WC gives LaLuO3 (P3m1) (+2% biaxial strain in the (0001) plane) a volume of 15 Å³/atom.
DFT (LDA) gives Au (Im-3m) a volume of 17 Å³/atom. Experiment gives Au (Fm-3m) a volume of 16.96 Å³/atom (diffraction).
GFN1-xTB (tight binding) gives GeSi (Ama2, no. 40) (+1% [010] uniaxial strain) a volume of 23 Å³/atom.
DFT-PBEsol gives As₃BaLa₃S (P6̄m2, no. 187) a volume of 34 Å³/atom.
SCAN gives CdSe (Fm-3m) (+1.2% uniaxial strain along [111]) a volume of 23 Å³/atom. In experiments on unstrained CdSe (P63mc), the volume is 28.05 Å³/atom (diffraction).
PET-MAD-S 1.6 (machine-learned potential) gives LaScO3 (P63/mmc) a volume of 15 Å³/atom. Experiment gives LaScO3 (Pnma) a volume of 13.31 Å³/atom (diffraction).
MACE-MPA-0 (machine-learned potential) gives Li₈O₃S (P4̄2m, no. 111) a volume of 15 Å³/atom.
DFT (LDA) predicts that S₂Se₂SnW (P6̄m2, no. 187) has a volume of 20 Å³/atom.
DFT-r2SCAN predicts that Ba₂O₆PbSn (Fm3̄m, no. 225) (at 6 GPa) has a volume of 14 Å³/atom.
PET-MAD-S 1.6 (machine-learned potential) gives BaGa₈Sr (C2/m, no. 12) (+1% [100] uniaxial strain) a volume of 22 Å³/atom.
DFT-PBEsol predicts that N₆Nb₅Zr (R32, no. 155) (at 6 GPa) has a volume of 10 Å³/atom.
DFT-PBE gives AsBiO₄ (P4̄m2, no. 115) a volume of 13 Å³/atom. When AsBiO4 (P21/c) is measured, the volume is 13.35 Å³/atom (diffraction).
DFT-PBE predicts that Cd₃Pt₃Sn₂ (Pmm2, no. 25) (+2% isotropic strain within the (001) plane) has a volume of 21 Å³/atom.
PBEsol+D3(BJ) predicts that Al₂As₃Ga (P3m1, no. 156) has a volume of 22 Å³/atom.
CHGNet 0.3.0 (machine-learned potential) gives Al₂FeLa₃O₉ (P4/mmm, no. 123) (-1.5% [001] uniaxial strain) a volume of 11 Å³/atom.
PET-MAD-S 1.6 (machine-learned potential) gives AsGaInP (Cm, no. 8) (-1.5% isotropic strain within the (001) plane) a volume of 24 Å³/atom.
PET-OMAD-S (machine-learned potential) predicts that gamma-In₂Se₃ has a volume of 29 Å³/atom. In experiments on it, the volume is 28.22 Å³/atom (diffraction).
GFN1-xTB (tight binding) gives Al₃GaP₄ (Cm, no. 8) (+2.4% [010] uniaxial strain) a volume of 22 Å³/atom.
DFT-PBE gives Al₂Cu₅Pt (R3̄m, no. 166) (at 2 GPa) a volume of 13 Å³/atom.
SevenNet-0 (machine-learned potential) predicts that AlGaInN₃ (P3m1, no. 156) has a volume of 13 Å³/atom.
r2SCAN+rVV10 predicts that inverse perovskite Ca₃OPb has a volume of 23 Å³/atom. Experimentally, it has a volume of 22.77 Å³/atom (diffraction).
DFT-PBE predicts that Ge₂NbSi₂Ti (F222, no. 22) (+1% [010] uniaxial strain) has a volume of 16 Å³/atom.
GFN1-xTB (tight binding) predicts that TiMoS2Se2 (P3m1) (+0.5% uniaxial strain along [11-20]) (remark: doubtful: it relaxed to a cell whose proportions differ from the given one's by over 8%) has a volume of 19 Å³/atom.
GFN1-xTB (tight binding) gives tistarite (O₃Ti₂) a volume of 9 Å³/atom. Experimentally, O3Ti2 (R-3c) has a volume of 10.44 Å³/atom (diffraction).
DFT-PBE gives MgCu2O3 (Cmc21) a volume of 12 Å³/atom. In the lab, MgCu2O3 (Pmmn) shows a volume of 9.94 Å³/atom (diffraction).
DFT-r2SCAN predicts that CdMgS₄Zn₂ (Amm2, no. 38) (+3.6% isotropic strain within the (010) plane) has a volume of 23 Å³/atom.
DFT-PBEsol predicts that BiHf₂LiO₆ (Fm3̄m, no. 225) has a volume of 13 Å³/atom.
DFT-PBE gives CdSSe₃Zn₃ (R3m, no. 160) a volume of 24 Å³/atom.
AM05 predicts that full-Heusler GeLiPd₂ has a volume of 13 Å³/atom.
AM05 gives Fe3Al (Fm-3m) a volume of 11 Å³/atom.
PET-MAD-S 1.6 (machine-learned potential) gives N₂NbTa (Imm2, no. 44) a volume of 11 Å³/atom.
DFT-PBE predicts that Co₂RuSi₆ (P3̄m1, no. 164) (at 5 GPa) has a volume of 13 Å³/atom.